| Formula | Space group | Case | expt. | Theory | Remark | Result |
|---|---|---|---|---|---|---|
| ordered Cs0.5K0.5CdSb | P-3m1 | - | - | DFT-PBEsol | - | V/N 36 Å3/atom |
| GaAlBAs3 | Cm | Sn dopant on an As site (site 1 of 3), 1 in 18 | - | HSE12s | - | calculated largest energy gap near the Fermi level 0.662 eV; calculated HOMO-LUMO gap 0.000 eV |
| Ti6CN2O3 | C2/m | (100) surface, 6.4 Å film | - | DFT-r2SCAN | - | average DOS within approximately ±0.2 eV of the Fermi level 0.503 states/eV per atom |
| Ag3Hg | Pm-3m | Ga dopant on a Hg site, 1 in 8 | - | DFT-r2SCAN | - | average DOS within approximately ±0.4 eV of the Fermi level 0.264 states/eV per atom |
| BaSrMg5Ag5 | Pmmm | - | - | DFT-r2SCAN | - | V/N 24 Å3/atom |
| gamma-manganese monoselenide | - | - | volume 24.70 Å³/atom (diffraction) | DFT-r2SCAN | not the ground state | V/N 26 Å3/atom |
| CaO2 (calcium dioxide) | C2/c | (010) surface, 3.5 Å film | - | DFT-PBEsol | - | ionization energy 5.2 eV |
| BaCu2P2(100) slab | P4/nmm | 4.2 Å film | - | EV93 | - | average DOS within approximately ±0.2 eV of the Fermi level 0.478 states/eV per atom |
| MgSc2Ni | P4/mmm | Pb substituting for Mg, 1 in 8 | - | DFT-PBEsol | - | substitution energy -1.2 eV |
| Au2Sb | P63/mmc | Ga substituting for Sb, 1 in 8 | - | DFT-r2SCAN | - | substitution energy -0.3 eV |
| Pd2SnP(001) slab | Pnma | 13.6 Å film | - | PET-MAD-S 1.6 (machine-learned potential) | - | E_surf 1.3 J/m2 |
| VCoSi | P63mc | (11-20) surface, 3.9 Å film | - | DFT-r2SCAN | - | E_surf 2.5 J/m2 |
| LaYAgZn | F-43m | - | - | DFT-PBEsol | - | calculated VBM–CBM gap 0.0 eV |
| Co2ZnGe(110) slab | P4/mmm | 6.0 Å film | - | r2SCAN+rVV10 | - | vacuum work function 4.9 eV |
| double perovskite MgLa2IrO6 | - | - | - | MACE-MPA-0 (machine-learned potential) | - | V/N 13 Å3/atom |
| Pt2NiCu2Al7 | Cm | - | - | rMS-RPBEl | - | average DOS within approximately ±0.4 eV of the Fermi level 0.409 states/eV per atom |